Simulation summary

ordered CdAlSi0.5Ge0.5O4F (space group C2), -2.4% strain applied along the [010] axis / HSE06 / calculated band-gap energy 4.50 eV
GeNi6Pt (space group P-6m2), magnetic moments reversed on every other (0001) plane / LDA / calculated band-gap energy 0.00 eV
Ba3CrN3 (space group Cmcm) / r²SCAN / calculated band-gap energy 0.00 eV
Be2HgSe5Zn2 (space group R3m), +1.5% strain applied along the [11-20] axis / HSE06 / calculated band-gap energy 1.54 eV
barium hexafluorostannate (space group Fm-3m), +1.6% biaxial strain in (111), no Poisson relaxation / evGW@r2SCAN / calculated band-gap energy 11.80 eV
Al5Cu4Ir (space group P4/mmm) / HSE06 / calculated band-gap energy 0.00 eV
Cr5Ga2Ti (space group P-4m2), +1.5% strain applied along the [100] axis / HSE06 / calculated band-gap energy 0.00 eV
B3Nb2Zr2 (space group C2/m), keeping the Zr2Nb2C3 lattice / SG4 / calculated band-gap energy 0.00 eV
Cu4La4O4SSe3 (space group P4mm), -0.8% strain applied along the [110] axis / GW (G0W0@HSE06) / calculated band-gap energy 2.82 eV
CrMoP2 (space group P-6m2), P-6m2 order with 12% unlike pairs / HSE06 / calculated band-gap energy 0.00 eV
MgO3Zn2 (space group I-4m2) / MS2 / calculated band-gap energy 1.48 eV; vs experiment: MgO3Zn2 (alloy, P63mc): band gap 3.99 eV (film, optical transmission)
MoNbPt2Si6W (space group P1), P1 ordering, 0% unlike pairs / HSEsol / calculated band-gap energy 0.00 eV
RuWO5 (space group C2/c), on the lattice of TaWO5 / PBEsol+DMFT / calculated band-gap energy 0.00 eV
dihafnium sulfide (space group P63/mmc) / HSE06 / calculated band-gap energy 0.00 eV
ordered Hf0.5Zr0.5Ni2Si2 (space group Cmmm) / PBEsol+SOC / calculated band-gap energy 0.00 eV
La6Sn3Se2 (space group I4/mmm) / PBEsol / calculated band-gap energy 0.00 eV
FeK2O6Se2 (space group R-3m) / HSE06 / calculated band-gap energy 3.56 eV
AlV3 (space group P63/mmc) / r²SCAN / calculated band-gap energy 0.00 eV; vs experiment: AlV3 (phase not stated): band gap 0 eV (a metal, no gap)
InPbPt10 (space group Pmmm) / BEEF-vdW / calculated band-gap energy 0.00 eV
KN2Sb (space group Fd-3m) / HSE06 / calculated band-gap energy 1.47 eV
AsTe (space group Cmcm) / r2SCAN+rVV10 / calculated band-gap energy 0.00 eV
Cu2O5Pb3 (space group Immm) / PBEsol / calculated band-gap energy 0.00 eV
FeHfSb (space group P63mc) / optB88-vdW / calculated band-gap energy 0.00 eV
Ag3Mo4 (space group Fmmm) / r2SCAN+SOC / calculated band-gap energy 0.00 eV
ordered SrSe0.25Te0.75 (space group Cmmm) / HSE06 / calculated band-gap energy 2.41 eV
Ga2Al3P5 (space group Cm), +0.75% uniaxial strain along [100] / rSCAN / calculated band-gap energy 1.90 eV
Co2FeZn3 (space group Cmmm) / PBEsol / calculated band-gap energy 0.00 eV
TaB (space group Cmcm) / HSE06 / calculated band-gap energy 0.00 eV; vs experiment: band gap 0 eV (a metal, no gap)
GeHfSe4 (space group I41/a) / r²SCAN / calculated band-gap energy 0.00 eV
LaSmRh4Si4 (space group Cmmm), -1% biaxial strain in the (010) plane / HSE06 / calculated band-gap energy 0.00 eV
S4TaV (space group Pnc2) / HSE06 / calculated band-gap energy 0.00 eV
IrRh2Co2Pt3 (space group Fmmm), on the lattice of IrRh2Co2Ni3 / SOGGA / calculated band-gap energy 0.00 eV